{"compound": "LaCo2Si", "space_group": "R-3m", "method": "HSE06", "lowest optical phonon frequency at Γ (imaginary shown as negative) [cm^-1]": 75.98}
{"compound": "MnNiAl2", "space_group": "Cmmm", "method": "MACE-MPA-0 (machine-learned potential)", "volume per atom [Å³ per atom]": 12.6}
{"compound": "HfAuCu4", "space_group": "F-43m", "system": "P = 8 GPa", "method": "PET-OMat-S (machine-learned potential)", "volume per atom [Å³ per atom]": 13.2}
{"compound": "TiSi3C4", "space_group": "P3m1", "system": "P = 7.5 GPa", "method": "PBEsol", "remark": "without LO-TO splitting", "highest Γ-point phonon frequency [cm^-1]": 889}
{"compound": "LiHfPtAl", "space_group": "F-43m", "method": "MACE-MPA-0 (machine-learned potential)", "lowest optical phonon frequency at Γ (imaginary shown as negative) [cm^-1]": 143.9}
{"compound": "SnInPSe", "space_group": "P3m1", "method": "r2SCAN+D3(BJ)", "heat of formation [eV per atom]": -0.30}
{"compound": "GeSi3", "space_group": "Pmm2", "method": "rSCAN", "volume per atom [Å³ per atom]": 20.7}
{"compound": "NbNi2Si3", "space_group": "Cm", "method": "PBEsol", "remark": "doubtful: it relaxed to a cell whose proportions differ from the given one's by over 8%", "volume per atom [Å³ per atom]": 13.9}
{"compound": "InVO4-V", "system": "P = 3 GPa", "method": "WC", "volume per atom [Å³ per atom]": 10.9, "measured": "InVO4 (Cmcm) at ambient pressure: volume 13.53 Å³/atom (diffraction)"}
{"compound": "ZrTi2Pt3Si3", "space_group": "P3m1", "method": "PBEsol", "θ_D from the mean sound velocity [K]": 358.7}
{"compound": "Ni2AgZn", "space_group": "P4/mmm", "system": "at 6 GPa", "method": "SOGGA", "density of states N(E) averaged over approximately E_F ± 0.2 eV [states/eV per atom]": 0.416, "mean Fermi velocity ⟨v_F⟩ [10⁵ m/s]": 4.970}
{"compound": "GaBP2", "space_group": "R3m", "system": "(0001)-plane biaxial strain: +3%", "method": "GW (G0W0@r2SCAN)", "calculated lowest direct bandgap [eV]": 1.827}